DFT results

According to PBE, SiO₂ [C2/c, #15] (-1.5% uniaxial deformation along [001]) has an electron effective mass of 0.55 m_e. Experimentally, SiO2 (amorphous) has an electron mass of 0.5 m_e (film, tunnelling effective mass, thermally grown thin oxide, Fowler-Nordheim tunnelling).

According to PBE, La2YLuO6 [P3m1] (P3m1 order with 20% unlike pairs) has a volume of 15 Å³/atom.

At the PBE+D3(BJ) level, Sb₂AlP₂As [Cm, #8] shows a mean distance from the Al site to its 4 nearest neighbours of 2.380 Å.

At the PBEsol level, a sheet of SrBrI shows a lowest optical phonon at the zone centre (negative if imaginary) of 78.58 cm⁻¹.

At the LAK level, ordered MoSe₁.₅Te₀.₅ [P3m1, #156] (+0.75% uniaxial deformation along [0001]) shows a calculated band gap of 0.8 eV. In the lab, MoSe1.5Te0.5 (alloy, P63/mmc) shows an optical gap of 1.42 eV (1 layer, photoluminescence peak).

According to SevenNet-l3i5+D3(BJ) (machine-learned potential), Al3NP2 [P3m1] (-1.5% biaxial strain in the (0001) plane) has a lowest optical phonon at the zone centre (negative if imaginary) of 70.06 cm⁻¹.

At the HSE06 level, hexagonal GeO₂ shows a calculated band gap of 5.3 eV. In the lab, it shows a band gap of 6.6 eV (hexagonal, quartz type).

According to GFN1-xTB (tight binding), wurtzite CuCl ((0001) plane strained biaxially by +0.5%) (remark: without LO-TO splitting) has a highest zone-center phonon of 254 cm-1. In experiments on unstrained CuCl (F-43m), the highest zone-centre phonon is 173 cm⁻¹ (single crystal, 80 K, Raman).

According to HSE06@PBE, SOD-MgO has a calculated smallest direct gap of 4.499 eV. In the lab, MgO (Fm-3m) shows a band gap of 7.7 eV (direct, optical).

At the PBEsol0 level, cubic perovskite CaSnO3 [Pm-3m] shows a calculated smallest direct gap of 4.688 eV.

At the LDA level, Ga₄Al₃As₇ [Cm, #8] ((100) in-plane biaxial strain of +2.4%, no out-of-plane cell relaxation) shows a hole mass (harmonic mean over directions) of 0.109 m_e, an energy relative to the unstrained cell of 14.32 meV/atom and a mean in-plane stress, positive in tension of 4.045 GPa.

According to PET-OMAD-S (machine-learned potential), Mo₃InTe₃ [P6₃/m, #176] has a volume of 25 Å³/atom.

At the PBEsol level, CdSnGe₂O₇ [C2, #5] shows an electron effective mass of 0.24 m_e.

According to rSCAN, InS [I4/mcm, #140] (remark: doubtful: it includes the strain energy of another functional's geometry) has a formation energy of -0.6 eV/atom. When InS (Pnnm) is measured, the formation enthalpy is -33 kcal/mol (298 K).

According to PBEsol, GeHf₂N₄ [Pm, #6] (remark: doubtful) has a hole mass (harmonic mean over directions) of 2.054 m_e.

At the HSE06 level, HfZnO₃ [R32, #155] (+1.5% uniaxial deformation along [0001]) shows a calculated band gap of 5.2 eV.

At the PBEsol level, Ag (under 9 GPa pressure) shows a lattice constant a of 3.968 Å, a density of 11.47 g/cm³, a mean distance to the nearest neighbour of 2.806 Å, a shortest distance from Ag to its first shell of neighbours of 2.806 Å, a longest distance from Ag to its first shell of neighbours of 2.806 Å and a change in volume of -6.135 %. Measurements on Ag (Fm-3m) at ambient pressure find a density of 10490 kg/m³ (>99% pure). Measurements on Ag (fcc, Fm-3m) find a = 4.09 Å (in calcined multiphase oxide composite powder, XRD Rietveld refinement).

According to PBEsol, TiCrN₂ [R3̄m, #166] has a lattice constant a of 2.979 Å, a lattice constant c of 13.82 Å, a density of 5.995 g/cm³, a mean distance to the nearest neighbour of 2.060 Å, a shortest distance from N to its first shell of neighbours of 2.050 Å and a longest distance from N to its first shell of neighbours of 2.091 Å.

According to PBEsol, CdHgSSe [R3m] (at 1 GPa) has a volume of 26 Å³/atom.

According to rev-vdW-DF2, WMo3Se5Te3 [P3m1] (at 8 GPa) has a volume of 20 Å³/atom.

At the PBEsol level, PrN [Fm-3m] (+0.5% biaxial strain in the (001) plane) shows a lowest optical phonon at the zone centre (negative if imaginary) of 252.0 cm⁻¹.

At the r2SCAN level, LaSc₂S₄Br [P4/mmm, #123] (remark: without LO-TO splitting) shows a highest zone-center phonon of 308 cm-1.

According to MACE-MPA-0+D3(BJ) (machine-learned potential), Mo2S3Te [P-6m2] has a volume of 19 Å³/atom.

According to PBEsol, ordered Ga₀.₃₇₅Al₀.₆₂₅N [P3m1, #156] (P3m1 ordering, 25% unlike pairs) has a calculated band gap of 2.9 eV.

At the LDA level, a sheet of BiInBr₆ shows an electron affinity of 4.3 eV.

At the PBEsol level, GaAlAsSb [R3m, #160] ((101̄0) plane strained biaxially by +1%) (remark: without LO-TO splitting) shows a highest zone-center phonon of 321 cm-1.

At the r2SCAN level, Sc5In2N7 [I4/mmm] (+1% biaxial strain in the (110) plane) shows an electron effective mass of 0.29 m_e.

According to SevenNet-0+D3(BJ) (machine-learned potential), GaS [R-3m] (+2.4% biaxial strain in the (0001) plane) has a lowest optical phonon at the zone centre (negative if imaginary) of 46.61 cm⁻¹.

At the LDA level, CoPt [P6₃/mmc, #194] (antiferromagnetic order between adjacent (0001) planes) (remark: doubtful: it includes the strain energy of another functional's geometry) shows an energy relative to the ferromagnetic start of 113.1 meV per Co atom.

At the PBEsol level, a sheet of VSnTe₄ shows a mean distance to the nearest neighbour of 2.711 Å, a height between the outermost atoms of 3.472 Å, a lattice constant a of 3.575 Å, a lattice constant b of 7.211 Å and a mean distance from the Te site to its 3 nearest neighbours of 2.817 Å.

At the PET-OMat-S (machine-learned potential) level, GeBi₂Te₄ [I4̄m2, #119] shows a lowest optical phonon at the zone centre (negative if imaginary) of -98.27 cm⁻¹.

According to PBEsol, ScBiAl₂O₆ [R3, #146] has a calculated band gap of 2.7 eV.